compound  space group  system  method  remark  result  expt.
Hg$_{2}$ZnSe$_{3}$  P3m1  point defect $\mathrm{P_{Se}}$ (next to 4 Hg), 1 in 12  HSE  -  substitution energy 1.5 eV  -
ZrSe$_{2}$ (zirconium(IV) selenide)  P4/nmm  point defect $\mathrm{As_{Se}}$ (8-fold site), 1 in 16  r²SCAN  -  substitution energy 1.2 eV  -
CsUZrTe$_{5}$  Pmma  -  DFT-LDA  -  density of states within about 0.4 eV of the Fermi level 1.039 states/eV per atom; spin polarisation near the Fermi level 69.03 %; largest spin moment on one atom 1.749 μB  -
rock-salt lanthanum monotelluride  -  -  WC  -  computed band gap 0.0 eV  band gap = 0 eV (NaCl type, a metal, no gap)
Ba3SrNb2O9  P-3m1  Na substituting for Ba (12-fold site), 1 in 9  r²SCAN  doubtful: the cell's symmetry or starting geometry may have kept it from a lower structure  lattice constant a 5.977 Å; lattice constant c 7.510 Å; mean distance from the doped site to its 12 nearest neighbours 3.030 Å; change in volume per atom -1.164 %  -
Sr$_{4}$LiAg$_{3}$Te$_{4}$F$_{4}$  I-42m  -  vdW-DF-cx  doubtful: it includes the strain energy of another functional's geometry  energy of mixing from SrLiTeF and SrAgTeF in the P4/nmm structure -2.774 meV/atom  -
Sc$_{4}$Pt$_{2}$PdAg  R-3m  point defect $\mathrm{Zr_{Sc}}$ (8-fold site), 1 in 16  GGA-PBEsol  -  density of states within about 0.4 eV of the Fermi level 0.737 states/eV per atom  -
SrRuP$_{2}$O$_{8}$  C2/m  -  HSE  -  formation energy -2.3 eV/atom  -
CdGeO$_{3}$ (cadmium metagermanate)  C2/c  (001) surface plane, 10.5 Å film  HSE  -  computed smallest direct gap 2.943 eV  -
Mg₃SnSTeSe₂  Cm, No. 8  -  mBJ  -  hole mass (harmonic mean over directions) 0.492 m_e; median energy of the optical transitions 4.521 eV  -
WOBr2I2  C2/m  S substituting for Br, 1 in 10  N12  -  density of states within about 0.4 eV of the Fermi level 0.331 states/eV per atom  -
NbW$_{3}$S$_{2}$Se$_{6}$  Imm2  -  r2SCAN+D3(BJ)  -  lattice constant a 3.306 Å; lattice constant b 25.55 Å; lattice constant c 5.732 Å  -
LiF$_{2}$H  R-3m  -  HSE  -  formation energy -2.4 eV/atom  formation enthalpy = -225.22 kcal/mol (298 K)
Hf$_{3}$PtCu$_{2}$Zn$_{3}$  P31m  neutral point defect $\mathrm{C_{i}}$, 27-atom cell, from the pure elements  r2SCAN+D3(BJ)  doubtful: it includes the strain energy of another functional's geometry  formation energy 0.0 eV  -
GeS (germanium(II) sulfide)  Amm2  -  r2SCAN+rVV10  -  volume 21 Å³/atom  GeS (Pnma): volume = 20.48 Å³/atom (diffraction)
L10 NiFe  P4/mmm  point defect $\mathrm{Re_{Ni}}$, 1 in 16  PBEsol+DMFT  -  largest lasting moment of a d shell in the paramagnet 2.167 μB; largest instantaneous moment of a d shell 2.548 μB  -
Co$_{2}$NiCu  P3m1  -  vdW-DF-C09  -  density of states within about 0.2 eV of the Fermi level 0.789 states/eV per atom; mean Fermi velocity 3.487 10⁵ m/s; spin polarisation near the Fermi level -54.50 %; largest spin moment on one atom 1.562 μB  -
Ir3Te8  R-3  I substituting for Te (4-fold site), 1 in 32  optB88-vdW  doubtful: it includes the strain energy of another functional's geometry  substitution energy 0.6 eV  -
PtNiCu2  P4mm  -  HSE  doubtful  net magnetic moment 0.3 μB/atom  -
PtNiZn$_{3}$  C2/c  (010) surface plane, 13.6 Å film  DFT-LDA  doubtful: it includes the strain energy of another functional's geometry  surface energy 1.7 J/m2  -
Nb$_{5}$Mo$_{4}$Ru  P4/mmm  (110) surface plane, 4.5 Å film  r²SCAN  -  mean distance to the nearest neighbour 2.588 Å; distance between the film's outermost nuclei 2.153 Å; shortest distance between two atoms 2.542 Å  -
AgGaP$_{2}$S$_{6}$  C2  -  r²SCAN  -  onset of strong absorption (10 per μm) 3.138 eV; reflectance at 589 nm 23.94 %; refractive index at 589 nm 2.901; extinction coefficient at 589 nm 0.196; refractive index at 193 nm 2.487; extinction coefficient at 193 nm 1.606  -
SrAg$_{2}$SnS$_{3}$Se  P1  -  PBE0-1/3  -  computed widest gap near the Fermi level 2.289 eV; computed gap between filled and empty levels 2.289 eV  -
Ag$_{4}$ZnIn$_{2}$  C2/m  -  r²SCAN  -  formation energy 0.0 eV/atom  -